First-principles data

rhombohedral InCo₄Fe₂Si (space group R3̄m) by PBEsol → formation energy -0.18 eV/atom
α-Ga2O3 (space group R-3c), -0.75% uniaxial strain along [1-100] by PBEsol → volume 9.7 Å³/atom [measured: unstrained Ga2O3 (C2/m): volume 10.44 Å³/atom (273 K, diffraction)]
SrPbZr2O6 (space group P4/mmm) by PBEsol → density 6.719 g/cm³, mean distance to the nearest neighbour 2.236 Å, lattice constant a 4.137 Å, lattice constant c 8.279 Å, mean distance from the Zr site to its 6 nearest neighbours 2.069 Å
monoclinic Ga₂In₂P₃As (space group Cm) by PBE → volume 24.4 Å³/atom
rhombohedral MnCoFe₂ (space group R3m), biaxial ε∥ = -1%, (0001) plane by PBE (remark: doubtful) → strain normal to the (0001) plane 0.238 %
trigonal AuCu₂Ag (space group P3m1), +2.4% equibiaxial strain in (101̄0), other strain components zero by PBEsol → density of states within about 0.2 eV of the Fermi level 0.301 states/eV per atom, mean Fermi velocity 10.99 10⁵ m/s
monoclinic NbV₂TiO₈ (space group Pm) by PW91 (remark: doubtful: it includes the strain energy of another functional's geometry) → formation energy -2.67 eV/atom
Hf2CN (space group Pmmn), -1.6% biaxial strain in the (100) plane by PBE → density of states within about 0.2 eV of the Fermi level 0.194 states/eV per atom, energy relative to the unstrained cell 12.01 meV/atom, mean in-plane stress, positive in tension -9.704 GPa
L10 GaMn (space group P4/mmm), at 3 GPa by PBE → magnetic moment 1.23 μB/atom
monoclinic CrMoSe₆ (space group Pm) by LDA+U (remark: doubtful) → density of states within about 0.2 eV of the Fermi level 0.269 states/eV per atom
low cristobalite (silica), uniaxially strained by -2% along [110] by PBE → volume 14.9 Å³/atom [measured: unstrained SiO2 (P41212): volume 14.27 Å³/atom (296 K, diffraction)]
rhombohedral TaBiBa₂O₆, biaxial ε∥ = -1.6%, (0001) plane by PBEsol (remark: without LO-TO splitting) → highest zone-center phonon 780 cm-1
Pb2ZrTiO6 (space group R3m) by PBE → theoretical band gap 2.67 eV
hexagonal GaInSe₂ (space group P6̄m2), biaxial ε∥ = -0.8%, (0001) plane by GLLB-SC → electron effective mass 0.14 m_e
tetragonal NiIrSi₂ (space group P4mm) by PET-OMat-S (machine-learned potential) (remark: doubtful: the cell is unstable against strain in DFT) → elastic constant C11 175.2 GPa, elastic constant C12 232.5 GPa, elastic constant C13 156.4 GPa, elastic constant C33 377.1 GPa, elastic constant C44 109.1 GPa
ZrHf3Si4 (space group Pm), -1.2% biaxial strain in the (001) plane by PET-OMat-S (machine-learned potential) → energy relative to the unstrained cell 4.296 meV/atom, mean in-plane stress, positive in tension -3.264 GPa
Al5PAs4 (space group Cm), on the lattice of Ga5PAs4 by r²SCAN → hole mass (harmonic mean over directions) 0.289 m_e
trigonal titanium dioxide (space group P3₁21), uniaxially strained by -0.8% along [11̄00] by PBEsol → mean transverse strain 0.294 %
monoclinic Ni₂Pt₂GeSi₃ (space group Pm), biaxial ε∥ = -1.6%, (100) plane by PBE → density of states within about 0.2 eV of the Fermi level 0.339 states/eV per atom, mean in-plane stress, positive in tension -4.245 GPa
rhombohedral TaNaN₂ (space group R3̄m), biaxial ε∥ = +1.5%, (0001) plane by PBEsol → lattice constant a 3.158 Å, lattice constant c 16.82 Å, density 7.953 g/cm³, mean distance to the nearest neighbour 2.215 Å, shortest distance from Ta to its first shell of neighbours 2.116 Å, longest distance from Ta to its first shell of neighbours 2.116 Å [measured: unstrained TaNaN2 (R-3m): a = 3.139, c = 16.925 Å]
L10 GaTi by MACE-MPA-0 (machine-learned potential) → volume 15.7 Å³/atom
rhombohedral AgLaO₂ (space group R3̄m) by PBEsol → elastic constant C33 196.3 GPa, elastic constant C44 9.14 GPa, Poisson's ratio (Hill average) 0.388
monoclinic Sn₄GeSi₇ (space group Cm) by LDA → density of states within about 0.4 eV of the Fermi level 0.118 states/eV per atom
hexagonal yttria (space group P6/mmm), starting from the P321 structure by HSE06@PBE → theoretical smallest direct gap 3.963 eV [measured: Y2O3 (Ia-3): band gap 5.7 eV]
cubic HgCdCs₂H₆ (space group Fm3̄m) by PBE → formation energy 0.09 eV/atom
hexagonal MoPI (space group P6̄m2), at 6 GPa by rVV10 → density of states within about 0.2 eV of the Fermi level 0.575 states/eV per atom
cubic CeOS (space group F4̄3m) by PBE (remark: doubtful: the cell is unstable against strain in DFT) → elastic constant C11 148.8 GPa, elastic constant C12 53.19 GPa, elastic constant C44 -288.9 GPa
trigonal Zn₂Mg₂S₃Se (space group P3m1), biaxial ε∥ = +2.4%, (101̄0) plane by BLYP+D3 → volume 22.9 Å³/atom
tetragonal InScN₂ (space group P4/mmm), uniaxially strained by +1.5% along [001] by PBEsol (remark: without LO-TO splitting) → highest zone-center phonon 481 cm-1
PdNiGeSi (space group Pmm2) by PBE → lattice constant a 3.331 Å, lattice constant b 3.373 Å, lattice constant c 4.984 Å, density 7.884 g/cm³, mean distance to the nearest neighbour 2.389 Å, shortest distance from Pd to its first shell of neighbours 2.399 Å
B11 AgZr (space group P4/nmm) by r²SCAN → formation energy -0.13 eV/atom
tetragonal Al₁₂Zr₃Sc (space group P4mm) by MACE-MPA-0 (machine-learned potential) → volume 17.2 Å³/atom